DFT results

- monoclinic ScSb3Se3Te3 (space group Cm): r²SCAN+rVV10 calculated widest gap near the Fermi level 0.462 eV, calculated gap between filled and empty levels 0.462 eV
- Cd5Hg3Te8 (space group P-4), S substituting for Te (next to 2 Cd and 2 Hg), 12.5% S: HSE06 calculated widest gap near the Fermi level 0.870 eV, calculated gap between filled and empty levels 0.870 eV
- bixbyite scandium oxide, H_O, 1/24 substitution: DD-RSH-CAM calculated widest gap near the Fermi level 4.909 eV, calculated gap between filled and empty levels 2.051 eV, net spin moment of the cell 1 μB, largest spin moment on one atom 0.134 μB; vs experiment: undoped Sc2O3 (Ia-3): band gap = 5.7 eV
- monoclinic MgSnSi2O7 (space group C2): HSE06 calculated widest gap near the Fermi level 5.505 eV, calculated gap between filled and empty levels 5.505 eV
- orthorhombic InAl2NP2 (space group Imm2), Sn_In, 1/5 substitution: r²SCAN+rVV10 (remark: doubtful: the moment doesn't fit the electron count, so bands are partly filled on this k-mesh) calculated widest gap near the Fermi level 0.637 eV, calculated gap between filled and empty levels 0.000 eV
- NaAuPbTe2 (space group P-1): DD-PBE0 calculated widest gap near the Fermi level 1.451 eV, calculated gap between filled and empty levels 1.451 eV
- rhombohedral Mg2Cd4HgSe7 (space group R3m): MVS calculated widest gap near the Fermi level 1.623 eV, calculated gap between filled and empty levels 1.623 eV
- triclinic Si2Te2I (space group P-1), Ge_Si (next to 1 Si and 3 Te), 1/12 substitution: HLE17 calculated widest gap near the Fermi level 1.217 eV, calculated gap between filled and empty levels 1.217 eV
- orthorhombic ordered In0.25Ga0.25Al0.5Sb (space group Amm2): GW (G₀W₀@r²SCAN) calculated widest gap near the Fermi level 1.131 eV, calculated gap between filled and empty levels 1.131 eV
- tetragonal Ba2YO3F (space group P4/nmm), Sr_Ba (5-fold site), 1/8 substitution: LDA calculated widest gap near the Fermi level 3.447 eV, calculated gap between filled and empty levels 3.447 eV
- tetragonal AgIn5Te8 (space group P-42m), Se_Te (next to 1 Ag and 2 In), 1/16 substitution: DD-r²SCANH calculated widest gap near the Fermi level 1.150 eV, calculated gap between filled and empty levels 1.150 eV; vs experiment: undoped AgIn5Te8 (P-42m): band gap = 1.11 eV (optical)
- triclinic silica (space group P1), Sb_Si (site 1 of 4), 1/16 substitution: HSE06 calculated widest gap near the Fermi level 3.362 eV, calculated gap between filled and empty levels 2.182 eV, net spin moment of the cell 1 μB, largest spin moment on one atom 0.207 μB; vs experiment: undoped SiO2 (phase not stated): band gap = 9.0 eV (indirect)
- tetragonal germanium (space group P43212), Li_Ge (site 1 of 2), 1/48 substitution: GFN1-xTB (tight binding) calculated widest gap near the Fermi level 0.276 eV, calculated gap between filled and empty levels 0.000 eV
- monoclinic silicon diselenide (space group P21/c): HLE17 calculated widest gap near the Fermi level 2.714 eV, calculated gap between filled and empty levels 2.714 eV; vs experiment: SiSe2 (phase not stated): band gap = 2.4 eV
- trigonal OsCd2C6N6 (space group P-31m): HSE06 calculated widest gap near the Fermi level 3.762 eV, calculated gap between filled and empty levels 3.762 eV
- monoclinic YSc3In2N6 (space group C2), Hg_In (site 1 of 2), doped with 25% mercury: TM calculated widest gap near the Fermi level 1.298 eV, calculated gap between filled and empty levels 0.098 eV
- Mg2TiO4 (space group P4122), Au substituting for Mg (4-fold site), 1 in 8: DD-PBE0 calculated widest gap near the Fermi level 2.148 eV, calculated gap between filled and empty levels 2.076 eV, net spin moment of the cell 0.995 μB, largest spin moment on one atom 0.541 μB
- orthorhombic strontium stannate (space group Pnma), Zr_Sn, 1/8 substitution: HSE06 calculated widest gap near the Fermi level 4.069 eV, calculated gap between filled and empty levels 4.069 eV; vs experiment: undoped SrSnO3 (perovskite, Pnma): optical gap = 4.06 eV
- Cu2ZnGeTe4 (space group I-42m): HSE06 (remark: doubtful) calculated widest gap near the Fermi level 0.398 eV
- hydrophilite (calcium chloride), Y_Ca, 1/8 substitution: HSE06@PBE calculated widest gap near the Fermi level 5.916 eV, calculated gap between filled and empty levels 0.965 eV, net spin moment of the cell 1 μB, largest spin moment on one atom 0.377 μB; vs experiment: undoped CaCl2 (Pnnm): band gap = 10.5 eV (single crystal, XPS and quantum yield)
- monoclinic In2GaP2As (space group Cm): HSE06 calculated widest gap near the Fermi level 1.201 eV, calculated gap between filled and empty levels 1.201 eV
- Ca2CoWO6 (space group P21/c), neutral W vacancy, 40-atom cell: HSE06 calculated widest gap near the Fermi level 1.708 eV, calculated gap between filled and empty levels 1.708 eV, net spin moment of the cell 14 μB, largest spin moment on one atom 3.014 μB
- 4H-zinc sulfide (space group P63mc), Rh_Zn (site 2 of 2), 1/16 substitution: revPBE0 calculated widest gap near the Fermi level 2.515 eV, calculated gap between filled and empty levels 2.515 eV, net spin moment of the cell 3 μB, largest spin moment on one atom 1.914 μB; vs experiment: undoped ZnS (4H, P63mc): band gap = 3.85 eV
- rhombohedral ordered In0.625Ga0.375As (space group R3), Pb_Ga, 1/6 substitution: HSE06 calculated widest gap near the Fermi level 0.494 eV, calculated gap between filled and empty levels 0.000 eV